Simulation summary

Q: What does PBE+U give for NbVO5 (No. 31)?
A: The hole conductivity effective mass (directional harmonic mean) is 2.280 m₀.

Task: estimate the LDA (VWN) result for CePd2Si2 (No. 139) (biaxially strained by -2.4% in the (001) plane) (remark: doubtful: it includes the strain energy of another functional's geometry).
Answer: E_strained − E_unstrained 4.656 meV/atom

Task: estimate the PBEsol result for titanium arsenide (TiAs) (No. 216).
Answer: volume 23.0 Å³/atom

Task: estimate the HSE06@PBE result for LN (LiNbO3) (No. 12) (at p = 12 GPa).
Answer: calculated bandgap 4.90 eV
Experiment gives LiNbO3 (trigonal, R3c) at ambient pressure a band gap of 4.0 eV.

Q: What does PBEsol give for In2GaAs3 (Imm2) (on the lattice of In2GaP3)?
A: The lowest ω_opt(Γ) (< 0 if imaginary) is 36.53 cm⁻¹.

Q: What does PET-OMat-S (machine-learned potential) give for silver(I) selenide (Ag2Se) (No. 225)?
A: The elastic modulus C11 is 58.67 GPa, the elastic modulus C12 is 60.92 GPa and the elastic modulus C44 is 2.31 GPa.

Q: What does HSE06@PBE give for La2TaNbO8 (No. 5) (biaxially strained by -1.5% in the (100) plane)?
A: The calculated bandgap is 5.73 eV.

Q: What does PBE give for NaSnSb (No. 186)?
A: The volume is 32.5 Å³/atom.

Q: What does LDA (VWN) give for TiZr2TaSi4 (No. 25)?
A: The D(E) averaged from about 0.2 eV below to about 0.2 eV above EF is 0.539 states/eV per atom.

Q: What does PBEsol give for silicon carbide (SiC) (No. 156) (biaxially strained by +1.5% in the (0001) plane)?
A: The volume is 10.6 Å³/atom.
When unstrained SiC (24-layer polytype, R3m) is measured, the volume is 10.37 Å³/atom (diffraction).

Task: estimate the PBE+U result for RbCrGeO4 (No. 173).
Answer: a 5.465 Å and unit-cell edge length c 9.843 Å

Q: What does MACE-MPA-0+D3(BJ) (machine-learned potential) give for aluminium chloride (AlCl3) (No. 12)?
A: The volume is 22.9 Å³/atom.
In experiments on AlCl3 (C2/m), the volume is 22.09 Å³/atom (diffraction).